| Crystal | Symmetry | System | Method | Remark | Result | lab value |
|---|---|---|---|---|---|---|
| Ba2LaRuO6 | #2 | Cs_{Ba}, 1/6 substitution | PBEsol | not the ground state | theoretical gap between filled and empty levels 0.000 eV | - |
| La2BiO2 | #139 | Li_{Bi}, 1/5 substitution | r²SCAN | - | substitution energy 1.2 eV | - |
| copper metasilicate | #51 | Sn_{Si}, dopant: Sn, 12.5% | GW (G0W0@HSE06) | not the ground state | theoretical widest gap near the Fermi level 5.082 eV; theoretical gap between filled and empty levels 5.082 eV | undoped CuSiO3 (dehydrated dioptase, R-3): band gap = 3.52 eV (powder, 300 K, UV-VIS reflectance) |
| YAgCuIn | #216 | Cu_{Ag}^×, 32-atom simulation cell | r²SCAN | - | density of states within about 0.4 eV of the Fermi level 0.347 states/eV per atom | - |